Hf2RhAu3 in P4mm, +0.5% uniaxial strain along [110] by HISS → volume 17.7 Å³/atom
AlFe4VSi2 in R-3m, No. 166 by HISS → volume 10.3 Å³/atom
B2Ga2Al3As7 in R3m by r2SCAN → volume 20.3 Å³/atom
K2RbI3 in P-3m1, No. 164 by optB88-vdW → volume 45.1 Å³/atom
Cu2Pt in Fm-3m, No. 225 by SCAN → volume 15.4 Å³/atom
Ni5Ge in Cmmm by PBEsol → volume 10.7 Å³/atom
ordered AlP0.5As0.5 in P3m1, No. 156, at 1 GPa by PET-MAD-S 1.6 (machine-learned potential) → volume 21.5 Å³/atom
nitrogen(IV) oxide (NO2) in Im-3, No. 204, at 4 GPa by PET-MAD-S 1.6+D3(BJ) (machine-learned potential) → volume 10.7 Å³/atom; vs measured: NO2 (Im-3) at ambient pressure: volume = 12.94 Å³/atom (100 K, diffraction)
AlB2P3 in P3m1, No. 156 by HSE06 → volume 14.3 Å³/atom
Ag2CdPbS2Se2 in Fmm2 by MACE-MPA-0 (machine-learned potential) → volume 27.8 Å³/atom
stannite Cu2CdSiTe4 in I-42m by PET-OMat-S (machine-learned potential) → volume 28.7 Å³/atom
Ni3RuLu2 in R-3m, No. 166 by PBEsol → volume 14.7 Å³/atom
Zn3Hg4Se2Te5 in R3m, No. 160, +2.4% biaxial strain in the (11-20) plane by LDA → volume 30.2 Å³/atom
Ni3Ru3Ge2Si in P-62m, No. 189 by PBEsol → volume 12.3 Å³/atom
Sn2Cu2Ni in P-6m2, No. 187 by MACE-MPA-0 (machine-learned potential) → volume 16.7 Å³/atom
Sc2SiSe in P4/mmm, No. 123 by LDA → volume 19.0 Å³/atom
Sr4N2HCl in R-3m, No. 166 by HSE06 → volume 21.4 Å³/atom
SnGeBi2Se5 in R3m by LDA → volume 26.2 Å³/atom
KNa2VO4 in I-42m, at 5 GPa by r²SCAN+D3(BJ) → volume 13.4 Å³/atom
SnZn2S4 in I-4, No. 82 by PBEsol → volume 21.7 Å³/atom
SnIn2STe2 in P3m1, No. 156 by LDA → volume 26.7 Å³/atom
MoCr5 in C2/m by r2SCAN → volume 12.1 Å³/atom
Al2Co3 in R-3m, No. 166 by r2SCAN → volume 12.8 Å³/atom
SnSc2Se in R-3m, No. 166 by r2SCAN (remark: doubtful: it relaxed to a cell whose proportions differ from the given one's by over 8%) → volume 23.0 Å³/atom